At the DFT-LDA level, platinum cobalt silicide (Pt3CoSi4) (space group P2_1/m, No. 11) (+3% (010) biaxial strain) shows an average volume per atom of 14.1 A^3/atom.

According to GGA-PBEsol, HfRhGe (space group P-62m) (-2% biaxial strain in the (0001) plane) has an average volume per atom of 15.7 A^3/atom.

At the PET-OMat-S (machine-learned potential) level, NaCl-type cesium bromide (at 3 GPa) shows an average volume per atom of 42.1 A^3/atom.

According to GGA-PBE, Ge3Sn2Se2Te3 (space group I4mm) (at 2 GPa) has an average volume per atom of 27.2 A^3/atom.

According to PBE+D3(BJ), Al4TeSeS2 (space group P3m1) (P3m1 order with 0% unlike pairs) has an average volume per atom of 24.3 A^3/atom.

According to MEAM (force field), Fe2Co3Ni3 (space group Pmmm) (-1.2% uniaxial strain along [100]) has an average volume per atom of 11.2 A^3/atom.

According to DFT-LDA, TaW2 intermetallic (space group Fmmm, No. 69) (+1.5% (001) biaxial strain) has an average volume per atom of 16.2 A^3/atom.

Measurements on Ir (Fm-3m) find a volume of 14.15 Å³/atom (diffraction). According to MACE-MPA-0 (machine-learned potential), hcp iridium has an average volume per atom of 14.4 A^3/atom.

Experimentally, HfGa (Pbcm) has a volume of 18.35 Å³/atom (diffraction). According to LAK, HfGa (space group P-6m2) has an average volume per atom of 20.1 A^3/atom.

According to PBE+D3, Br3 Mg2 P1 Sn1 (space group P4/mmm, No. 123) has an average volume per atom of 26.0 A^3/atom.

According to PET-OMat-S (machine-learned potential), lanthanum ruthenium germanide (LaRu2Ge2) (space group I4/mmm, No. 139) (at 8 GPa) has an average volume per atom of 18.0 A^3/atom.

At the PET-OMAD-S (machine-learned potential) level, As1 In4 Sb3 (space group Amm2, No. 38) shows an average volume per atom of 32.9 A^3/atom.

At the PBE+U level, Tl4MnInF9 (space group Pmc21) shows an average volume per atom of 18.5 A^3/atom.

According to PET-OMat-S (machine-learned potential), Bi1 K2 Mg2 Sb1 (space group P4mm, No. 99) has an average volume per atom of 33.7 A^3/atom.

At the GGA-PBE level, Hg2 S1 Te2 Zn1 (space group P3m1, No. 156) shows an average volume per atom of 31.1 A^3/atom.

Experiment gives SrZrO3 (Pnma) a volume of 13.79 Å³/atom (diffraction). According to CHGNet 0.3.0 (machine-learned potential), tetragonal strontium zirconate has an average volume per atom of 14.4 A^3/atom.

According to MACE-MPA-0 (machine-learned potential), aluminum zirconium oxide (Al2Zr2O7) (space group C2/m, No. 12) has an average volume per atom of 13.1 A^3/atom.

According to PET-MAD-S 1.6 (machine-learned potential), LiAu2Sb2 (space group I4/mmm) has an average volume per atom of 25.2 A^3/atom.

Measurements on HfN (Fm-3m) find a volume of 11.53 Å³/atom (diffraction). At the GGA-PBE level, rocksalt hafnium nitride shows an average volume per atom of 11.8 A^3/atom.

Measurements on Se (P3121) find a volume of 27.10 Å³/atom (diffraction). At the r²SCAN level, trigonal Se (space group P3121) shows an average volume per atom of 28.6 A^3/atom.

At the GGA-PBEsol level, Sr2HfSnO6 (space group P4/m) shows an average volume per atom of 13.4 A^3/atom.

According to GGA-PBE, Na2AlInSi4O12 (space group C2) (+2.4% biaxial strain in the (001) plane) has an average volume per atom of 11.7 A^3/atom.

According to GGA-PBEsol, Mn2PtPd5 intermetallic (space group P4/mmm, No. 123) (+0.8% (110) biaxial strain) has an average volume per atom of 14.4 A^3/atom.

At the PBE+D3(BJ) level, AlB5N6 (space group R32) (-0.8% uniaxial strain along [11-20]) shows an average volume per atom of 9.5 A^3/atom.